DFT results

formula; space group; system; functional; remark; calculated minimum direct band gap [eV]; expt.
In2GaN3; P3m1; -; r2SCAN; -; 0.315; -
orthorhombic diarsenic pentoxide; Fdd2; -; PBEsol; -; 2.180; -
trigonal HgCdSe2 (mercury cadmium selenide); P3m1; -; r2SCAN; doubtful: the gap is so narrow that the bands may be crossed or inverted; 0.092; -
FeSi-type osmium monosilicide; -; -; HSE06@PBE; -; 1.120; band gap 0.34 eV (direct)
rock salt ytterbium(II) selenide; -; -; r²SCAN0; -; 2.264; -
tetragonal CsAgMgSe2 (cesium silver magnesium selenide); P-4m2; -; GW (G₀W₀@PBE); -; 1.135; -
InAl3O6; R32; -2% biaxial strain in the (0001) plane; PBE; -; 3.999; -
rhombohedral CdZnSn2O6 (cadmium zinc tin oxide); R3; -; MS2; -; 1.543; -
orthorhombic disilicon dinitride oxide; Cmc2_1; uniaxially strained by +2% along [001]; HSE06@PBE; -; 6.352; -
tetragonal Pb2TiO4 (lead titanium oxide); I4/mmm; -; LDA; -; 1.302; -
cubic lanthanum aluminum oxide; -; under biaxial strain of +1% in the (111) plane; rSCAN; -; 3.999; unstrained LaAlO3 (R-3c): band gap 5.6 eV (single crystal, optical measurement)
Mo2Se3Te; P3m1; -; r²SCAN+rVV10; -; 1.175; Mo2Se3Te (alloy, P63/mmc): optical gap 1.42 eV (1 layer, photoluminescence peak)